When Al1 Ge2 O6 Ta1 (space group Fm-3m, cubic) is calculated with PBE (remark: doubtful), the hole mass (harmonic mean over directions) is 1.458 m_e.

We ran PBE on antifluorite Cu2Se (space group Fm-3m) and found that its volume is 16.6 Å³ per atom. Measurements on Cu2Se (F-43m) find a volume of 16.60 Å³/atom (diffraction).

When NaZnF3 (space group Cmcm) (at 16 GPa) is calculated with PBE, the volume is 10.2 Å³ per atom. As measured, NaZnF3 (Pnma) at ambient pressure has a volume of 11.72 Å³/atom (293 K, diffraction).

We ran revPBE on dinickel germanide (space group P63/mmc, hexagonal) and found that its density of states within about 0.2 eV of the Fermi level is 0.644 states/eV per atom.

When a 2D sheet of Pt1 Se4 Sn1 is calculated with PBEsol, the formation energy is -0.37 eV per atom.

When CaF2-type nickel disilicide (+2% strain along [111], no Poisson relaxation) is calculated with PBE, the computed band gap is 0.00 eV.

We ran rVV10 on Pt2Cu3 (space group P63/mmc) (remark: doubtful: it includes the strain energy of another functional's geometry) and found that its formation energy is 0.27 eV per atom.

We ran r²SCAN on alpha-Sr2VO4 (space group I4/mmm, tetragonal) and found that its lattice constant a is 3.800 Å, its lattice constant c is 12.73 Å, its density is 5.242 g/cm³, its mean distance to the nearest neighbour is 2.100 Å, its shortest distance from V to its first shell of neighbours is 1.900 Å and its longest distance from V to its first shell of neighbours is 2.004 Å. Experiment gives Sr2VO4 (I4/mmm) a = 3.837, c = 12.576 Å (K2NiF4 type, powder, X-ray and neutron diffraction).

When ordered Si0.5Ge0.5 (space group P63mc, hexagonal) ([11-20]–[1-100] shear strain: +4.5%) is calculated with PBEsol, the computed band gap is 0.00 eV. As measured, Si0.5Ge0.5 (alloy, amorphous) has an optical gap of 1.45 eV (film, hydrogenated a-Si,Ge:H, about 50 at.% Ge, glow discharge, Tauc plot).

We ran PBEsol on Li2Pb (space group Fm-3m) and found that its lowest optical phonon at the zone centre (negative if imaginary) is 261.1 cm⁻¹.

We ran PBEsol on a 2D sheet of Ge1 Mo2 O2 and found that its work function is 4.76 eV.

We ran r²SCAN on ordered Zr0.5Ti2.5CN (space group C2, monoclinic) and found that its mean distance from the Zr site to its 4 nearest neighbours is 2.238 Å.

When Ca1 Ce1 O7 Zr2 (space group Imma, orthorhombic) (+1.5% isotropic strain within the (100) plane) is calculated with PBE, the energy relative to the unstrained cell is 4.928 meV/atom and the mean in-plane stress, positive in tension is 4.065 GPa.

When Li2 O4 V1 Zn1 (space group P-6m2, hexagonal) is calculated with PET-OMat-S (machine-learned potential), the volume is 10.7 Å³ per atom.

When a 2D sheet of S2 Se2 Sn1 Ta1 (biaxially strained in plane by +1.6%) is calculated with LDA, the density of states within about 0.2 eV of the Fermi level is 0.392 states/eV per atom, the energy relative to the unstrained cell is 3.737 meV/atom and the mean in-plane stress, positive in tension is 1.071 N/m.

We ran PBE on Cr3 Se1 Te2 (space group P-6m2, hexagonal) (keeping the V3Te2Se lattice) and found that its density of states within about 0.2 eV of the Fermi level is 0.611 states/eV per atom, its spin polarisation near the Fermi level is 28.85 % and its largest spin moment on one atom is 4.133 μB.

We ran HSEsol on ordered Cd0.5Zn0.5S0.5Se0.5 (space group P3m1, trigonal) and found that its computed band gap is 1.61 eV. Experimentally, Cd0.5Zn0.5S0.5Se0.5 (wurtzite, P63mc) has a band gap of 2.43 eV (film, 300 K, optical transmission).

We ran HSE06 on ordered In0.25Al0.5Ga0.25As0.75Sb0.25 (space group P1, triclinic) (P1 ordered phase, 58% dissimilar pairs) (remark: doubtful: it includes the strain energy of another functional's geometry) and found that its energy relative to the Cm order with 54% unlike pairs is 0.198 meV/atom.

When Na5LiTe6 (space group P-62m) is calculated with PBEsol, the formation energy is -0.67 eV per atom.

We ran LDA on rutile hafnia (space group P42/mnm, tetragonal) (+1.5% isotropic strain within the (001) plane) and found that its lowest optical phonon at the zone centre (negative if imaginary) is 100.3 cm⁻¹.

When Br1 Mg1 P1 V1 (space group P4/mmm, tetragonal) is calculated with PBEsol (remark: doubtful), the density of states within about 0.4 eV of the Fermi level is 0.697 states/eV per atom.

We ran HSEsol on a 2D sheet of S1 Sb1 Sc1 Te2 (remark: doubtful: the step to a band edge, which was taken from another method's bands, may not hold here) and found that its ionization potential is 5.31 eV.

When Au2 Pd1 Pt1 (space group P2/m, monoclinic) (+1.5% uniaxial deformation along [001]) is calculated with EAM (force field), the volume is 15.9 Å³ per atom.

We ran HSE06@PBE on a 2D sheet of Nb1 Re1 S6 W1 (biaxially strained in plane by +1.2%) and found that its electron affinity is 4.25 eV.